Calculated properties

[r²SCAN] cubic copper gallium germanide (CuGaGe) in F4̄3m, No. 216: average DOS within approximately ±0.2 eV of the Fermi level = 0.302 states/eV per atom, mean Fermi velocity ⟨v_F⟩ = 11.32 10⁵ m/s, free-carrier plasma energy averaged over all directions = 8.023 eV, orientation-averaged ρλ product = 9.212 10⁻¹⁶ Ω m²
[LDA] ZnZr2Sn in I4/mmm: volume per atom = 19.0 Å3/atom
[HISS] tetragonal Au₂HgGeTe₄ in I4̄2m, No. 121: volume per atom = 31.0 Å3/atom
[evGW0@r²SCAN] orthorhombic scandium gallium aluminum nitride (ScGa₂AlN₄) in Amm2, No. 38: calculated band-gap energy = 3.85 eV
[r²SCAN] tetragonal InPS₄ in I4̄, No. 82, +1% uniaxial strain along [001]: volume per atom = 24.9 Å3/atom [experiment: unstrained InPS4 (I-4): volume 23.87 Å³/atom (diffraction)]
[HSEsol] InGa3Sb2As2 in R3m: calculated band-gap energy = 0.00 eV
[r²SCAN] tetragonal In₂S₂Te in I4₁md, No. 109: enthalpy of formation = -0.65 eV per atom
[optB88-vdW] monoclinic yttrium indium nitride (Y₅InN₆) in P2/m, No. 10: calculated band-gap energy = 0.69 eV
[optB88-vdW] tetragonal hafnium zirconium carbide (HfZrC₂) in P4/mmm, No. 123: calculated band-gap energy = 0.00 eV
[r²SCAN] rhombohedral CdInPTe in R3m, No. 160: volume per atom = 30.0 Å3/atom
[BEEF-vdW] tetragonal Sc-Rh-Pt compound ScRh₂Pt in P4/mmm, No. 123: bulk modulus K = 181 GPa
[r²SCAN0] rhombohedral GeSnO₃ in R3̄, No. 148: calculated lowest direct band-gap energy E_dir = 4.731 eV
[HSE06] hexagonal Ta-Pd-Cu compound TaPdCu in P6̄m2, No. 187: enthalpy of formation = -0.19 eV per atom
[PBEsol] Be2HgZnTe4 in Pmm2 (remark: without LO-TO splitting): highest phonon wavenumber at q = 0 (without LO–TO splitting) = 453 cm^-1
[HSE06] SrPbFeBiO6 in F-43m (remark: not the ground state; doubtful): enthalpy of formation = -1.47 eV per atom
[PET-MAD-S 1.6 (machine-learned potential)] hexagonal titanium palladium germanide (TiPdGe) in P6̄2m, No. 189: volume per atom = 15.5 Å3/atom [experiment: volume 15.52 Å³/atom (293 K, diffraction)]
[r²SCAN] SbB3O6 in C2: density ρ = 3.778 g/cc, average nearest-neighbour interatomic distance = 1.432 Å, lattice parameter c = 6.405 Å, ∠(a, c) of the conventional cell = 105.5 degrees, average of the 6 shortest interatomic distances from the Sb site = 2.326 Å
[HISS] tetragonal CaNiCN in P4/nmm, No. 129: average DOS within approximately ±0.2 eV of the Fermi level = 0.195 states/eV per atom
[MACE-MPA-0 (machine-learned potential)] monoclinic Ir-Cu-Al compound IrCuAl₄ in C2/m, No. 12 (remark: without LO-TO splitting): highest phonon wavenumber at q = 0 (without LO–TO splitting) = 375 cm^-1
[SevenNet-0 (machine-learned potential)] PtAgCuAl in P42/mmc: volume per atom = 14.6 Å3/atom
[PBEsol] KCuI2 in I-42d (remark: doubtful: it relaxed to a cell whose proportions differ from the given one's by over 8%): lowest optical-branch frequency at the BZ center (negative for an imaginary mode) = 24.19 cm^-1, ε_∞ (isotropic average) = 4.446, direction-averaged n(0) = 2.108
[B1WC] tetragonal Li₃SbS₄ in I4̄2m, No. 121: calculated lowest direct band-gap energy E_dir = 3.352 eV
[r²SCAN] MgScCuSn in F-43m: calculated band-gap energy = 0.00 eV
[PBEsol] LaRhSiN in P4/nmm: enthalpy of formation = -1.33 eV per atom
[CHGNet 0.3.0 (machine-learned potential)] cubic AlAs, -3% uniaxial strain along [110]: volume per atom = 23.4 Å3/atom [experiment: unstrained AlAs (F-43m): volume 22.67 Å³/atom (diffraction)]
[PET-OMat-S+D3(BJ) (machine-learned potential)] monoclinic yttrium scandium aluminum nitride (YScAl₂N₄) in C2/m, No. 12: lowest optical-branch frequency at the BZ center (negative for an imaginary mode) = 187.1 cm^-1
[HSE06] KAlSbH in R3m: calculated band-gap energy = 2.39 eV
[rVV10] trigonal hafnium zirconium selenide (HfZr₄Se₁₀) in P3̄m1, No. 164: volume per atom = 26.0 Å3/atom
[WC] tetragonal calcium cobalt silicide (CaCo₂Si₂) in I4/mmm, No. 139, +2.4% biaxial strain in the (001) plane: average DOS within approximately ±0.2 eV of the Fermi level = 0.569 states/eV per atom
[PBEsol] orthorhombic zirconium niobium nitride (ZrNbN₂) in Pmma, No. 51: lowest optical-branch frequency at the BZ center (negative for an imaginary mode) = 151.1 cm^-1, λ_e-ph = 0.472, electron MFP at room temperature = 5.069 nm
[HSE06] HfZr3O8 in P1 (remark: doubtful: it includes the strain energy of another functional's geometry): mixing energy relative to HfO₂ and ZrO₂ in the P21/c structure = 0.640 meV per atom
[PBEsol] rhombohedral MgPb₃S₂Se₂ in R3̄m, No. 166: volume per atom = 24.9 Å3/atom